Calculated properties

Calculations on the Pb<sub>4</sub>CdTe<sub>5</sub> (100) surface (space group No. 12) (3.9 Å slab) with vdW-DF yield a VBM depth below vacuum of 4.24 eV.
Calculations on the neutral point defect v<sub>I</sub> in LiNi<sub>2</sub>IO<sub>6</sub> (space group No. 146) (cell size N<sub>atoms</sub> = 40) with PBEsol+SOC (remark: doubtful: the run may have ended in a false, metastable or unconverged electronic or spin state) yield a total magnetization of the cell of 2.986 μ_B.
Calculations on the NbRhCuIn (110) surface (space group No. 216) (11.1 Å slab) with BLYP yield a calculated band-gap energy of 0.00 eV.
With r²SCAN+SOC, we obtain for the (010) surface of Pd4Cu5 (space group Immm) (8.0 Å film) a density of states N(E) averaged over approximately E<sub>F</sub> ± 0.2 eV of 0.583 states/eV per atom.
Calculations on the CsMnBiCl<sub>6</sub> (11-20) surface (space group No. 149) (3.4 Å slab) with DFT (PBEsol) yield a VBM depth below vacuum of 5.49 eV.
Calculations on the neutral point defect Ru<sub>Nb</sub> in NbRuGe (space group No. 187) (cell size N<sub>atoms</sub> = 36) with r2SCAN meta-GGA yield an average displacement of first-nearest-neighbor atoms away from the defect site of -0.037 Å and a max. displacement of host atoms of 0.093 Å.
With DFT (PBEsol), we obtain for the point defect Cd<sub>Ag</sub> (next to 5 Ag and 5 Sc) in Sc<sub>2</sub>AuAg<sub>3</sub> (space group No. 99) (1 out of 12) a density of states N(E) averaged over approximately E<sub>F</sub> ± 0.4 eV of 0.379 states/eV per atom.
With r²SCAN+SOC, we obtain for the TaIrZn<sub>2</sub> (110) surface (space group No. 216) (13.1 Å slab) (remark: doubtful: the cells may differ in a second way, such as a distortion that only some of them made, so their differences needn't come from the stated change) a vacuum work function of 4.73 eV.
With Hartree-Fock, we obtain for NaAg<sub>3</sub>ZrSe<sub>3</sub>S (space group No. 160) a cell volume per atom of 34.3 Å3/atom.
With r²SCAN+D3(BJ), we obtain for the point defect I<sub>S</sub> (site 3 of 3) in Ta<sub>4</sub>MoS<sub>3</sub>Se<sub>7</sub> (space group No. 8) (1 out of 9) a density of states N(E) averaged over approximately E<sub>F</sub> ± 0.4 eV of 0.507 states/eV per atom.
With DFT (PBEsol), we obtain for the point defect S<sub>O</sub> (site 2 of 3) in Sr<sub>2</sub>MnGe<sub>2</sub>O<sub>7</sub> melilite (1 out of 28) a total magnetization of the cell of 20 μ_B and a largest local spin magnetic moment μ<sub>spin</sub> of 4.051 μ_B.
Calculations on GeO (space group No. 31) with HSE06 hybrid DFT yield a calculated E<sub>g</sub> (direct) of 2.548 eV.
With r2SCAN meta-GGA, we obtain for a slab cut parallel to the (10-10) plane of WCr<sub>2</sub> (around 8 Å in thickness) a vacuum work function of 4.55 eV.
Calculations on the Ga<sub>5</sub>As<sub>2</sub>Sb<sub>3</sub> (100) surface (space group No. 119) (4.2 Å slab) with r²SCAN+rVV10 yield an EA of 3.95 eV.
Calculations on the (110) surface of CsKPdH2 (space group I4mm) (6.0 Å film) with DFT-LDA yield a VBM depth below vacuum of 2.83 eV.
With DFT (PBEsol), we obtain for Rh5In6 (space group Immm) a formation energy from the elements of -0.41 eV per atom.
With r2SCAN meta-GGA, we obtain for the point defect Pb<sub>In</sub> in Fr<sub>2</sub>ScInBr<sub>6</sub> (space group No. 225) (1 out of 4) a lattice parameter a of 11.57 Å, a mean dopant–neighbour distance over the 6 closest atoms of 3.080 Å and a relative change in volume per atom of -0.396 %.
Calculations on the point defect Sn<sub>Ge</sub> in Ti<sub>4</sub>GeN<sub>2</sub> (space group No. 63) (1 out of 6) with r2SCAN meta-GGA yield an energy of substitution of 1.56 eV.
Experimentally, undoped GaSe (P63/mmc) has a band gap of 2.0 eV. Calculations on the point defect Fe<sub>Se</sub> in β-GaSe (1 out of 16) with DD-RSH-CAM (remark: doubtful: the moment doesn't fit the electron count, so bands are partly filled on this k-mesh) yield a calculated widest gap in the density of states around E<sub>F</sub> of 0.517 eV, a calculated energy of the lowest unoccupied state relative to the highest occupied state of 0.000 eV, a total magnetization of the cell of 3.5 μ_B and a largest local spin magnetic moment μ<sub>spin</sub> of 3.446 μ_B.
With r2SCAN meta-GGA, we obtain for Cd<sub>2</sub>SnS<sub>2</sub>Se (space group No. 156) a lattice parameter a of 3.998 Å, a lattice constant c of 9.779 Å, a ρ<sub>calc</sub> of 5.968 g cm⁻³, a ⟨d<sub>NN</sub>⟩ of 2.786 Å and a closest atom–atom distance of 2.739 Å.
With r2SCAN meta-GGA, we obtain for the point defect Sn<sub>In</sub> (site 2 of 2) in YSc<sub>3</sub>In<sub>2</sub>N<sub>6</sub> (space group No. 6) (1 out of 4) a lattice parameter a of 5.619 Å, a unit-cell edge length b of 3.269 Å, a lattice constant c of 8.015 Å, a mean dopant–neighbour distance over the 6 closest atoms of 2.249 Å and a relative change in volume per atom of -0.539 %.
With MACE-MPA-0 (machine-learned potential), we obtain for Ti3WAl2C2 (space group P3m1) a cell volume per atom of 13.6 Å3/atom.
Calculations on the anticotunnite Li<sub>2</sub>O (010) surface (7.7 Å slab) with r2SCAN meta-GGA yield a surface energy γ of 0.94 J/m2.
Calculations on NiAgAl<sub>2</sub> (space group No. 225) with DFT-LDA yield a density of states N(E) averaged over approximately E<sub>F</sub> ± 0.4 eV of 0.255 states/eV per atom and a mixing enthalpy with respect to Pm-3m NiAl and Pm-3m AgAl of 40.37 meV per atom.